DFT results

Within HSE06+D3, HfSn4Se10 (space group P-3m1) (-1.5% uniaxial strain along [1-100]) is found to have a unit-cell parameter a of 3.758 Å, a length of lattice vector c of 31.88 Å, a mass density of 6.088 g cm⁻³, an average nearest-neighbor distance of 2.672 Å, a shortest Hf–X distance (X in the first shell) of 2.659 Å and a distance from hafnium to the furthest atom in its first coordination sphere of 2.674 Å.

Within r²SCAN, AsBiCa2OSr2 (space group I4mm) (biaxially strained by +3% in the (110) plane) is found to have a unit-cell parameter a of 4.773 Å, a length of lattice vector c of 17.36 Å, a mass density of 4.668 g cm⁻³, an average nearest-neighbor distance of 2.803 Å, a shortest Sr–X distance (X in the first shell) of 2.533 Å and a distance from strontium to the furthest atom in its first coordination sphere of 3.536 Å.

Hf6NiGa2 (space group P-62m) (-0.5% uniaxial strain along [0001]) was studied in r²SCAN, where its unit-cell parameter a equals 7.706 Å, its length of lattice vector c equals 3.328 Å, its mass density equals 12.32 g cm⁻³, its average nearest-neighbor distance equals 2.737 Å, its shortest Hf–X distance (X in the first shell) equals 2.560 Å and its distance from hafnium to the furthest atom in its first coordination sphere equals 3.328 Å.

Experiment gives BiBrS (Pnma) a = 8.155, b = 4.064, c = 9.86 Å (powder X-ray diffraction, on the paper's own axes). Experiment gives unstrained BiBrS (Pnma) a density of 6.83 g/cm³ (298 K, X-ray). Within r2SCAN+D3(BJ), demicheleite-(Br) (BiBrS) (biaxially strained by +3.6% in the (010) plane) is found to have a unit-cell parameter a of 8.532 Å, a b-axis length of 4.006 Å, a length of lattice vector c of 10.21 Å, a mass density of 6.108 g cm⁻³, an average nearest-neighbor distance of 2.744 Å and a shortest Bi–X distance (X in the first shell) of 2.604 Å.